DFT results

α-UCdO$_{4}$ by r2SCAN meta-GGA → volume 13 Å³/atom; vs experiment: UCdO4 (Cmmm): volume 14.09 Å³/atom (diffraction)
WCo3 [R-3m] by GGA-PBEsol → volume 11 Å³/atom; vs experiment: WCo3 (P63/mmc): volume 11.69 Å³/atom (diffraction)
Ba$_{3}$Ti$_{2}$O$_{7}$ [Imm2] by rigid-ion Morse (force field) (remark: doubtful) → volume 14 Å³/atom
AlGaO$_{3}$ [R3c] by HSEsol → volume 9 Å³/atom
Ge$_{2}$ZrTiO$_{6}$ [Pm] by MS1 → volume 14 Å³/atom
AlF2Br [C2/m] by PET-OMAD-S+D3(BJ) (machine-learned potential) (remark: doubtful: it relaxed to a cell whose proportions differ from the given one's by over 8%) → volume 20 Å³/atom
Li$_{3}$AgAl$_{4}$O$_{8}$ [R-3m] by AM05 → volume 10 Å³/atom
Ru5CoAl6 [Cmmm] by GGA-PBEsol → volume 13 Å³/atom
LaMoSbO$_{6}$ [P312] by CHGNet 0.3.0 (machine-learned potential) → volume 15 Å³/atom
C$_{4}$H$_{12}$Si [Pnma], P = 2 GPa by HSE06+D3 → volume 8 Å³/atom
C$_{4}$H$_{12}$Br$_{4}$FeP [F-43m], P = 1 GPa by rVV10 → volume 14 Å³/atom
ScPdNiGa [F-43m] by MS-B86bl → volume 15 Å³/atom
CuO$_{2}$ [Cmcm] by r2SCAN+D3(BJ) → volume 9 Å³/atom; vs experiment: CuO2 (Fmmm): volume 18.93 Å³/atom (diffraction)
YPd5Al2 [I4/mmm], at 5 GPa by BEEF-vdW → volume 16 Å³/atom
Ba$_{2}$Nb$_{5}$O$_{9}$ [P4/mmm], +2.25% equibiaxial strain in (100) by HSE06 hybrid DFT → volume 14 Å³/atom; vs experiment: unstrained Ba2Nb5O9 (P4/mmm): volume 13.29 Å³/atom (diffraction)
C$_{6}$H$_{10}$O$_{6}$ [C2], P = 2 GPa by r2SCAN+D3(BJ) → volume 8 Å³/atom; vs experiment: C6H10O6 (C2) at ambient pressure: volume 9.23 Å³/atom (296 K, diffraction)
ordered Ta$_{0.5}$Nb$_{0.5}$Ir$_{5}$ [C2/m] by r2SCAN meta-GGA → volume 15 Å³/atom
Ag3Bi2 [C2/m] by r2SCAN meta-GGA → volume 23 Å³/atom
NiPt$_{3}$Si$_{8}$ [Pm-3m], +2.4% equibiaxial strain in (110) by LAK → volume 16 Å³/atom
HfScIr2 [P42/mmc] by r2SCAN meta-GGA → volume 17 Å³/atom
MnNiGa$_{4}$ [P4/mmm] by BEEF-vdW → volume 15 Å³/atom
Ba$_{4}$Ta$_{2}$O$_{9}$ [P6$_{3}$/m] by SevenNet-l3i5 (machine-learned potential) → volume 18 Å³/atom; vs experiment: volume 17.83 Å³/atom (diffraction)
Co$_{7}$Cu [Fm-3m] by GGA-PBEsol → volume 10 Å³/atom
T′-type La$_{3}$Ni$_{2}$O$_{6}$, +2.4% equibiaxial strain in (001) by r2SCAN meta-GGA → volume 14 Å³/atom; vs experiment: unstrained La3Ni2O6 (I4/mmm): volume 13.83 Å³/atom (298 K, diffraction)
TiAu$_{6}$Pb [C2/m] by r2SCAN meta-GGA → volume 19 Å³/atom
Ti$_{5}$Ta [P-62m], under uniaxial strain of -1.2% in the [0001] direction by r2SCAN meta-GGA → volume 17 Å³/atom
TiNi$_{2}$Si$_{3}$ [R3m], P = 3 GPa by GGA-PBEsol → volume 13 Å³/atom
LaNiO$_{2}$ [P4/mmm] by PBEsol+U → volume 13 Å³/atom
C4H4GaI3N2 [P-1], at 6 GPa by PET-MAD-S 1.6+D3(BJ) (machine-learned potential) → volume 15 Å³/atom; vs experiment: C4H4GaI3N2 (P-1) at ambient pressure: volume 19.56 Å³/atom (123 K, diffraction)
L12 Pd$_{3}$Au [Pm-3m] by GGA-PBEsol → volume 15 Å³/atom
Nb4Mo [R-3m] by PET-OMat-S (machine-learned potential) → volume 18 Å³/atom
AgZrNO [P4/mmm], P = 10 GPa by PET-OMAD-S (machine-learned potential) → volume 11 Å³/atom